## ZnSnO2 (space group P4mm)
rVV10 results
cell volume per atom: 17.4 Å3/atom

## GeHf5N8 (space group F-43m)
DFT (PBEsol) results
lowest zone-center optical phonon frequency (negative if imaginary): 61.47 1/cm
signed birefringence (n_ε − n_ω): 0.000

## HgBe5Te6 (space group Cm)
DFT (r2SCAN) results
directionally averaged hole effective mass (harmonic mean): 0.300 m_0

## SnGeSiN4 (space group Pm)
SevenNet-l3i5 (machine-learned potential) results
bulk modulus B: 119 GPa

## ZrV2SSe5 (space group P3m1)
r²SCAN+rVV10 results
net spin moment: 0.23 μB/atom

## cubic perovskite SrNbO3
DFT (PBE) results
near-Fermi-level density of states (DOS, window half-width ≈ 0.2 eV): 0.250 states/eV per atom
Hill shear modulus: 84.87 GPa
Hill Young's modulus E_H: 219.0 GPa
C11: 345.4 GPa
C12: 88.32 GPa
C44: 63.90 GPa

## double perovskite LiSr2ReO6 (space group Fm-3m), uniaxial strain ε = +1% along [111]
DFT (r2SCAN) results
cell parameter a: 7.863 Å
calculated density: 6.345 g/cm3
average nearest-neighbor distance ⟨d_NN⟩: 2.070 Å
min. Li–1NN distance: 2.061 Å
maximum first-shell bond length around lithium: 2.061 Å
average lateral strain: -0.208 %

## TaTe2, 2D sheet
DFT (PBE) results
work function: 4.88 eV

## PtTe (space group P63/mmc), at 1 gigapascals
hybrid DFT (HSE06) results
calculated electronic band gap: 0.00 eV
measured: PtTe (R-3m) at ambient pressure: band gap 0 eV (a metal, no gap)

## Cd2HgZnSe4 (space group Cm), under biaxial strain of +2% in the (001) plane
Stillinger-Weber (force field) results
E_strain: 6.243 meV/atom
average in-plane normal stress (+ tensile, − compressive): 1.876 GPa

## CaGe2 (space group I4/mmm)
DFT (PBE) results
calculated density: 4.586 g/cm3
average nearest-neighbor distance ⟨d_NN⟩: 2.866 Å
cell parameter a: 3.585 Å
unit cell dimension c: 10.44 Å
closest interatomic contact involving calcium: 3.125 Å

## MgGe2Br6 (space group P-3m1)
vdW-DF results
cell volume per atom: 30.9 Å3/atom

## LaScO3 (space group C2/m), under biaxial strain of -1% in the (100) plane
DFT (PBEsol) results
cell volume per atom: 15.8 Å3/atom
measured: unstrained LaScO3 (Pnma): volume 13.31 Å³/atom (diffraction)

## Sn2GeSiO8 (space group Pm)
DFT (PBEsol) results
calculated electronic band gap: 1.48 eV

## Zr3TaAl2C2 (space group P3m1), uniaxial strain ε = +1.5% along [0001]
DFT (PBE) results
calculated electronic band gap: 0.00 eV

## Au6InSn (space group P4/mmm)
revPBE results
cell volume per atom: 19.8 Å3/atom

## LaIrP (space group I41md), (110)-plane biaxial strain: -2.25%, cell clamped out of plane
DFT (PBEsol) results
remark: without LO-TO splitting
maximum zone-center phonon frequency (no LO-TO splitting): 380 1/cm

## Hf3ZrS8 (space group P-42m)
DFT (PBEsol) results
calculated density: 6.197 g/cm3
average nearest-neighbor distance ⟨d_NN⟩: 2.504 Å
cell parameter a: 6.155 Å
unit cell dimension c: 6.246 Å
mean distance between the S site and its first-shell neighbors: 2.888 Å

## HfGeO4 (space group Cmmm)
DFT (r2SCAN) results
calculated electronic band gap: 2.22 eV

## KSc2AgS4 (space group P2/m)
DFT (PBEsol) results
calculated electronic band gap: 1.24 eV

## ordered Ge0.5Si0.5O2 (space group Cmmm), (100)-plane biaxial strain: +2%, cell clamped out of plane
RPBE results
E_strain: 13.65 meV/atom
average in-plane normal stress (+ tensile, − compressive): 11.49 GPa

## NaSbTe2 (space group R-3m), uniaxial strain ε = +1.2% along [0001]
DFT (PBEsol) results
E_strain: 0.325 meV/atom
uniaxial normal stress (compression negative): 0.364 GPa

## AgAlS2 (space group P3m1), uniaxial strain ε = +2% along [1-100]
AM05 results
E_strain: 2.157 meV/atom
uniaxial normal stress (compression negative): 1.922 GPa

## Y2InGaO6 (space group P-6m2), at 12 gigapascals
DFT (PBEsol) results
ΔV/V: -6.163 %